tetragonal CaAgZn3 (I4mm); r2SCAN; ⟨q_Bader⟩(Ca): 1.42 e; ⟨q_Bader⟩(Ag): -0.83 e; ⟨q_Bader⟩(Zn): -0.20 e
orthorhombic Pr3TaO7 (Cmcm); r2SCAN; electron mass parallel to the c-axis: 0.97 mₑ; a-axis electron effective mass: 16 mₑ; electron effective mass along b: 40 mₑ
tetragonal RbMg2TlBi2 (P4mm); r2SCAN+rVV10; formation enthalpy: -0.41 eV per atom
rhombohedral InAlO2 (R-3m); r2SCAN; colour parameter L*: 63; CIE a*: 2; colour coordinate b*: -9; CIELAB chroma C*: 9
monoclinic La4Sn2Si (C2/m); HSE06; largest absolute integrated magnetization in any La atomic sphere: 0.12 Bohr magnetons
orthorhombic LaPt2Ga3 (Cmcm); r2SCAN; colour parameter L*: 79; CIE a*: -1; colour coordinate b*: 7; CIELAB chroma C*: 7
trigonal Sc3Ir2 (P-3m1); r2SCAN; scandium 3d density of states at the Fermi energy per eV per scandium atom: 0.78; iridium 5d density of states at the Fermi energy per eV per iridium atom: 0.11
orthorhombic HfTiNi (Cmcm); r2SCAN; atomic volume: 16.2 A^3/atom
triclinic C22H28Br2N4O2PtS2 (P-1); r2SCAN+rVV10; magnitude of the S quadrupole coupling constant: 31.1 MHz; highest NQR transition frequency for S: 15.8 MHz; Vzz(Br): 45.3 ×10²¹ V/m²; Br quadrupolar asymmetry parameter ηQ: 0.28; magnitude of the Br quadrupole coupling constant: 338 MHz; highest NQR transition frequency for Br: 171 MHz
Ti2RuGe2 (P4/mbm); r2SCAN; average imaginary part of the interband relative permittivity (800–2500 nm): 36
tetragonal Hf2MoAu (P4/mmm); r2SCAN; formation enthalpy: -0.39 eV per atom
rhombohedral silicon monophosphide (R3m); HSE06; computed bandgap energy: 0.88 eV [lab value: SiP (Cmc21): band gap 1.71 eV]
monoclinic Hg3PuTe2F6 (C2/m); r2SCAN+rVV10; magnetic moment: 0.33 μ_B/atom
orthorhombic Hf3Ru4Ge (Pmmm); r2SCAN; Vzz(Ge): 5.57 ×10²¹ V/m²; Ge quadrupolar asymmetry parameter ηQ: 0.55; magnitude of the Ge quadrupole coupling constant: 26.4 MHz; highest NQR transition frequency for Ge: 4.29 MHz
monoclinic Zr2BeP (P2_1/m); r2SCAN; Vzz(Be): 0.29 ×10²¹ V/m²; Be quadrupolar asymmetry parameter ηQ: 0.65; magnitude of the Be quadrupole coupling constant: 0.367 MHz; highest NQR transition frequency for Be: 0.196 MHz; Vzz(P): -1.06 ×10²¹ V/m²; P quadrupolar asymmetry parameter ηQ: 0.31
orthorhombic CsRbCuF4 (Cmcm); r2SCAN+U; magnitude of the Rb quadrupole coupling constant: 3.03 MHz; highest NQR transition frequency for Rb: 1.51 MHz; Vzz(Cu): 26.2 ×10²¹ V/m²; Cu quadrupolar asymmetry parameter ηQ: 0.00; magnitude of the Cu quadrupole coupling constant: 139 MHz; highest NQR transition frequency for Cu: 69.7 MHz